First-principles data

| compound | symmetry | system | experimental value | theory | remark | result |
|---|---|---|---|---|---|---|
| GaAl2BP4 | Cm | - | - | DFT-PBE | - | conduction-band effective mass 0.56 m₀ |
| K3Sb2Cl9 | #150 | +3% (0001) biaxial strain, out-of-plane dimension fixed | - | DFT-PBEsol | - | calculated lowest direct bandgap 2.691 eV |
| TiSSe | #164 | - | - | r2SCAN+rVV10 | - | DOS near EF (about ±0.2 eV) 0.216 states/eV per atom |
| rutile tin(IV) oxide | #136 | - | volume = 11.97 Å³/atom (diffraction) | DFT-PBE | - | cell volume per atom 13 Å^3/atom |
| zirconium orthogermanate (ZrGeO4) | #65 | - | ZrGeO4 (I41/a): highest zone-centre phonon = 802 cm⁻¹ (powder, Raman spectroscopy) | DFT-PBE | without LO-TO splitting | top zone-centre optical mode 756 cm⁻¹ |
| AuRhRb4C4 | #164 | - | - | MACE-MPA-0 (machine-learned potential) | - | Hill-averaged shear modulus GH 14.55 GPa; isotropic Young's modulus in the Voigt–Reuss–Hill (VRH) scheme 38.38 GPa; elastic constant C11 39.29 GPa; elastic constant C12 19.86 GPa; elastic constant C13 8.17 GPa; elastic constant C33 234.6 GPa |
| BaCaFe2O6 | P4/mmm | - | - | DFT-PBE | - | calculated Eg 0.0 eV |
| Mo4S7Se | P3m1 | -3% biaxial strain in the (0001) plane | - | PBE+D3(BJ) | - | calculated lowest direct bandgap 1.550 eV |
| Au2AgN | #123 | biaxially strained by -0.5% in the (001) plane | - | DFT-PBEsol | - | cell volume per atom 19 Å^3/atom |
| Mo2SSe2Te | #8 | - | - | r2SCAN+D3(BJ) | - | conduction-band effective mass 0.62 m₀ |
| AlInScN3 | #156 | biaxially strained by +1% in the (0001) plane | - | GW (G₀W₀@PBE) | - | calculated lowest direct bandgap 3.329 eV |
| Fe4SeTe3 | P3m1 | on the lattice of Mn4SeTe3 | - | DFT-PBE | - | magnetization M 0.0 Bohr magnetons per atom |
| TiSi2GeO8 | P-1 | on the lattice of SnSi2GeO8 | - | GW (G₀W₀@PBE) | - | calculated Eg 3.6 eV |
| Sn2Au2CuAg | #63 | biaxially strained by -1.2% in the (001) plane | - | DFT-PBEsol | - | cell volume per atom 19 Å^3/atom |
| ZnMgTe2O8 | #3 | - | - | RPBE | doubtful: it includes the strain energy of another functional's geometry | E_f -1.1 eV atom⁻¹ |
| CuAu-ordered AlGaAs2 | #115 | biaxially strained by -1.5% in the (001) plane | - | rSCAN | - | cell volume per atom 22 Å^3/atom |
| VTiBa2S6 | #164 | biaxially strained by +1% in the (0001) plane | - | DFT-PBE | - | cell volume per atom 23 Å^3/atom |
| Bi4AuSn4Cu | #5 | biaxially strained by +2.4% in the (001) plane | - | DFT-PBE | - | distance from tin to the furthest atom in its first coordination sphere 3.439 Å; (001) out-of-plane strain -2.102 % |
| ε-FeSi | P213 | +0.5% biaxial strain in the (111) plane | unstrained FeSi (cubic FeSi (B20), P213): smallest direct gap = 0.07 eV (single crystal, 7 K, spectroscopic ellipsometry) | DFT-HSE06 | doubtful: the k-points may have missed a band edge, or a crossing of bands | calculated lowest direct bandgap 1.452 eV |
| cubic barium zirconium oxide | - | +2.25% strain applied along the [001] axis | unstrained BaZrO3 (cubic perovskite, Pm-3m): smallest direct gap = 4.89 eV (UV-visible transmittance) | GW (G₀W₀@PBEsol) | - | calculated lowest direct bandgap 4.903 eV |
| niobium(IV) carbide (NbC) | #187 | - | - | WC | - | DOS near EF (about ±0.2 eV) 0.830 states/eV per atom; mean carrier speed at the Fermi energy 3.632 10⁵ m/s |
| BiSnSbS4 | - | sheet | - | GLLB-SC | - | calculated lowest direct bandgap 1.461 eV |
| AlGaSc2N4 | #156 | - | - | DFT (LDA) | - | calculated Eg 2.7 eV |
| Ni3CoSi8 | #65 | -2% strain applied along the [001] axis | - | DFT-PBE | - | cell volume per atom 13 Å^3/atom |